{"compound": "platinum palladium silicide (PtPdSi2)", "space_group": "Pmn21", "system": "(010) facet, 5.5 Å thick film", "method": "r²SCAN", "specific surface energy [J/m2]": 1.64}
{"compound": "ZnTe (zinc telluride)", "space_group": "Imm2", "system": "neutral missing Te atom (v_Te), -3% biaxial strain in the (110) plane, 32-atom supercell", "experiment": "undoped ZnTe (F-43m): band gap 2.2 eV (approximate)", "method": "PBE0@PBE", "calculated largest E_g near the Fermi energy [eV]": 2.922, "calculated HOMO-LUMO gap [eV]": 2.922}
{"compound": "CrNbSe4", "space_group": "Pmn21", "method": "rev-vdW-DF2", "volumetric mass density [g/cm^3]": 5.970, "average nearest-neighbor distance ⟨d_NN⟩ [angstrom]": 2.515, "unit-cell edge length a [angstrom]": 3.469, "lattice constant b [angstrom]": 5.910, "lattice parameter c [angstrom]": 12.50, "average distance between Nb and its 6 nearest neighbours [angstrom]": 2.590}
{"compound": "HfPdSi", "space_group": "Pnma", "system": "(001) surface, 7.5 Å film", "method": "GGA-PBEsol", "work function Φ [eV]": 4.00}
{"compound": "Heusler LiNi2Sn(110) slab", "system": "6.4 Å thick film", "method": "r²SCAN", "specific surface energy [J/m2]": 1.18}
{"compound": "Ba2Pd7Hg3O14", "space_group": "C2/m", "system": "neutral B interstitial, 26-atom cell, from the pure elements", "method": "GGA-PBEsol", "remark": "doubtful: it includes the strain energy of another functional's geometry", "formation enthalpy [eV]": -1.59}
{"compound": "BiSbSe2Te", "space_group": "R-3m", "method": "rVV10", "remark": "doubtful: it includes the strain energy of another functional's geometry", "E_form [eV per atom]": -0.21}
{"compound": "gallium aluminum oxide (GaAl3O6)", "space_group": "Cm", "system": "neutral missing Al atom (v_Al) (site 3 of 3), supercell of 30 atoms", "experiment": "GaAl3O6 (alloy, R-3c): band gap 7.88 eV (film, XPS energy-loss onset)", "method": "rSCAN", "calculated largest E_g near the Fermi energy [eV]": 4.238, "calculated HOMO-LUMO gap [eV]": 0.136}
{"compound": "Pb4SnS3Te2(010) slab", "space_group": "I4mm", "system": "6.2 Å thick film", "method": "r²SCAN", "CBM depth below vacuum [eV]": 3.04}
{"compound": "alpha-ditantalum carbide", "experiment": "a = 3.103, c = 4.938 Å (β, hexagonal), density 15.05 g/cm³ (Mo2C type, x-ray)", "method": "r²SCAN", "unit-cell edge length a [angstrom]": 3.113, "lattice parameter c [angstrom]": 4.947, "volumetric mass density [g/cm^3]": 14.95, "average nearest-neighbor distance ⟨d_NN⟩ [angstrom]": 2.192, "shortest nearest-neighbor distance [angstrom]": 2.192}
{"compound": "HfN (hafnium(III) nitride)", "space_group": "P63/mmc", "system": "+1% biaxial strain in the (0001) plane", "method": "GGA-PBEsol", "DOS near E_F (about ±0.4 eV) [states/eV per atom]": 0.233}
{"compound": "α-LiSiNO", "system": "neutral interstitial O (O_i), 32-atom cell, μ_i = μ_i(pure element)", "method": "DFT-LDA", "remark": "doubtful: it includes the strain energy of another functional's geometry", "formation enthalpy [eV]": 0.51}
{"compound": "intermetallic MgSc2Al(110) slab", "space_group": "Fm-3m", "system": "4.9 Å thick film", "method": "SevenNet-l3i5 (machine-learned potential)", "specific surface energy [J/m2]": 0.85}
{"compound": "tellurantimony (diantimony tritelluride)", "system": "two-dimensional structure, layer number N = 1", "method": "r²SCAN+D3(BJ)", "E_vac − E_VBM [eV]": 5.08}
{"compound": "LaAgOS (lanthanum silver oxysulfide)", "space_group": "P4/nmm", "system": "(100) facet, 8.1 Å thick film", "method": "HSE06@PBE", "E_vac − E_VBM [eV]": 4.73}
{"compound": "tin silicide (SnSi7)", "space_group": "Fmm2", "method": "GFN1-xTB (tight binding)", "calculated bandgap [eV]": 0.00}
{"compound": "intermetallic Fe3Ag", "space_group": "Pm-3m", "method": "GGA-PBEsol", "DOS near E_F (about ±0.4 eV) [states/eV per atom]": 0.983, "degree of spin polarisation around E_F [%]": -51.96, "G_VRH [GPa]": 61.90, "aggregate Young's modulus Y (VRH) [GPa]": 166.6, "maximum zone-centre phonon frequency ω_max of the modelled cell [cm^-1]": 278.7, "largest single-site spin moment (m_max) [μB]": 2.506}
{"compound": "Al5P4As", "space_group": "Cm", "system": "neutral missing Al atom (v_Al) (next to 1 As and 3 P), 30-atom cell, μ_i = μ_i(pure element)", "method": "SCAN", "remark": "doubtful: it includes the strain energy of another functional's geometry", "formation enthalpy [eV]": 5.13}
{"compound": "molybdenum tungsten oxide (Mo2WO9)", "space_group": "Cmmm", "method": "PET-MAD-S 1.6 (machine-learned potential)", "G_VRH [GPa]": 108.6, "aggregate Young's modulus Y (VRH) [GPa]": 267.4, "maximum zone-centre phonon frequency ω_max of the modelled cell [cm^-1]": 895.8, "Poisson's ratio from the Hill-averaged bulk and shear moduli": 0.231, "v_L (polycrystal) [km s⁻¹]": 8.017, "speed of sound (shear waves, polycrystal) [km s⁻¹]": 4.742}
{"compound": "LaB2O4Br", "space_group": "P-1", "method": "PBEsol+D3", "hole eff. mass (directional harmonic avg.) [m_e]": 1.443}
{"compound": "rock salt baria(110) slab", "space_group": "Fm-3m", "system": "9.8 Å thick film", "method": "MACE-MPA-0 (machine-learned potential)", "specific surface energy [J/m2]": 0.76}
{"compound": "Ba3GeO5", "space_group": "I4/mcm", "method": "rigid-ion Morse (force field)", "volume [Å³ per atom]": 17.6}
{"compound": "nickel gallium antimonide (Ni2GaSb)", "space_group": "Pmn21", "system": "(100) facet, 5.5 Å thick film", "method": "GGA-PBEsol", "specific surface energy [J/m2]": 1.42}
{"compound": "W2GeSi3", "space_group": "Cm", "system": "substitutional Ga impurity at the Ge site (Ga_Ge), 16.7% Ga doping", "method": "GGA-PBEsol", "DOS near E_F (about ±0.4 eV) [states/eV per atom]": 0.192}
{"compound": "Nb2TaCN2(110) slab", "space_group": "I4mm", "system": "4.4 Å thick film", "method": "GGA-PBEsol", "DOS near E_F (about ±0.2 eV) [states/eV per atom]": 0.499}
{"compound": "iridium silver telluride (IrAgTe4)", "space_group": "P21/c", "system": "(010) facet, 13.2 Å thick film", "method": "DFT-LDA", "calculated bandgap [eV]": 0.00}
{"compound": "lithium zinc cadmium arsenide (Li4Zn3CdAs4)", "space_group": "P-43m", "method": "GGA-PBE", "E_form [eV per atom]": -0.50}
{"compound": "B4N2AsP", "space_group": "P1", "system": "substitutional C impurity at the N site (C_N) (site 1 of 2), 25% C doping", "method": "DFT-LDA", "DOS near E_F (about ±0.4 eV) [states/eV per atom]": 0.070}
{"compound": "Bi2Sb2S3Te3", "system": "two-dimensional structure", "method": "GGA-PBE", "remark": "doubtful", "CBM depth below vacuum [eV]": 5.11}
{"compound": "LiO4I", "space_group": "I41/a", "system": "two-dimensional structure, N = 5 layers", "method": "PBE0@PBE", "calculated E_g (direct) [eV]": 4.487}
{"compound": "YNbO4 (yttrium orthoniobate)", "space_group": "P21", "method": "GGA-PBEsol", "effective mass of electrons [m_e]": 1.49}
{"compound": "zinc aluminum indium selenide (ZnAlInSe4)", "space_group": "I-4", "system": "substitutional Cl impurity at the Se site (Cl_Se), 1 out of 20", "method": "r²SCAN", "unit-cell edge length a [angstrom]": 5.575, "lattice parameter c [angstrom]": 11.70, "avg. dopant–NN distance (3 neighbors) [angstrom]": 2.629, "change in average atomic volume [%]": 0.981}